[PBEsol] AlScN₂ (R3̄m), neutral Al vacancy (V_Al), 28 atoms/cell: calculated widest DOS gap near the Fermi level EF = 1.162 eV, calculated energy gap between occupied and unoccupied states = 0.000 eV
[PBEsol] Zn₂MgCdO₄ (Amm2): incompressibility = 113 GPa
[PBE] lithium niobite (NbLiO₂): atomic volume = 9.7 A^3/atom [expt.: volume = 9.66 Å³/atom (diffraction)]
[PBE+D3(BJ)] TaW2MoS8 (P3m1), neutral Ta interstitial, 36-atom cell: DOS near EF (about ±0.4 eV) = 0.335 states/eV per atom
[r2SCAN] ZrSnTi2Se8, sheet (remark: doubtful): workfunction = 5.85 eV
[HSE06@PBE] Ga₂InN₃ (P3m1): calculated widest DOS gap near the Fermi level EF = 1.270 eV, calculated energy gap between occupied and unoccupied states = 1.270 eV
[PET-OMAD-S (machine-learned potential)] In2Ga2AlP5 (R3m), (11-20) surface, 4.0 Å film: surface energy = 0.65 J/m2
[PET-MAD-S 1.6 (machine-learned potential)] Ga₃AlAs₂Bi₂ (P3m1), neutral Ga on the Al site (Ga_Al), 32-atom cell, μi = μi(pure element): E_f = 0.24 eV
[r2SCAN+D3(BJ)] Ga₂TeSe (Cm), two-dimensional (2D) nanosheet, 1L (remark: doubtful): electron affinity χ = 3.66 eV
[PBE] Sr2HfTiO6 (I4/m): atomic volume = 13.1 A^3/atom
[PBE] Ni₂B (I4/mcm): formation enthalpy = -0.29 eV/atom [expt.: formation enthalpy = -63.8 kJ/mol, or -0.22 eV/atom (tetragonal, 298 K)]
[PBE0@PBE] Ga₃As₂P (I4̄m2): calculated minimum direct band gap = 2.276 eV
[LDA] MoSnS₄ (Cm), two-dimensional (2D) nanosheet, layer count 2: workfunction = 6.00 eV
[PET-OMat-S (machine-learned potential)] Ca₂Si₂As₃Br₃ (Cm): formation enthalpy = -0.69 eV/atom
[PBEsol] TiLi₂O₃ (Immm), (0 1 0) surface plane, d_slab = 7.9 Å: electron affinity χ = 2.90 eV
[PBEsol] cubic TaC, neutral H interstitial (Hᵢ), C-rich limit, 32-atom supercell: E_f = 1.91 eV
[HSE06@PBE] ZrHfO₄ (P2₁/m), (0 1 0) surface plane, d_slab = 5.4 Å: electron affinity χ = 1.99 eV
[PBEsol] rock-salt CsI, (0 0 1) surface plane, d_slab = 15.3 Å: ⟨dNN⟩ = 3.790 Å, separation of the film's two opposite outermost atomic planes = 11.45 Å, separation of the closest pair of atoms = 3.776 Å
[PBE] GaInN₂ (Pmc2₁): lattice constant a = 3.382 Å, unit cell dimension b = 5.915 Å, cell parameter along the c axis = 5.515 Å, volumetric mass density = 6.399 g/cm^3, ⟨dNN⟩ = 2.023 Å, separation of the closest pair of atoms = 1.964 Å
[SevenNet-l3i5 (machine-learned potential)] Cu3Au-type NiPt₃, neutral Ni on the Pt site (Ni_Pt), Pt-rich limit, 32-atom supercell: E_f = 0.39 eV
[r2SCAN+rVV10] In₄Cu (Ccce), (1 1 0) surface plane, d_slab = 5.5 Å: workfunction = 4.26 eV
[r2SCAN+rVV10] WTe2 (Pmn21): DOS near EF (about ±0.4 eV) = 0.249 states/eV per atom
[LDA] kyanite (Al₂SiO₅), neutral Si vacancy (V_Si) (site 1 of 2), 32-atom cell, μi = μi(pure element) (remark: doubtful: it includes the strain energy of another functional's geometry): E_f = 16.09 eV
[rev-vdW-DF2] MoSi₂, (001)-oriented slab, ~8 Å thick, outermost Si replaced by Ge: DOS near EF (about ±0.2 eV) = 0.582 states/eV per atom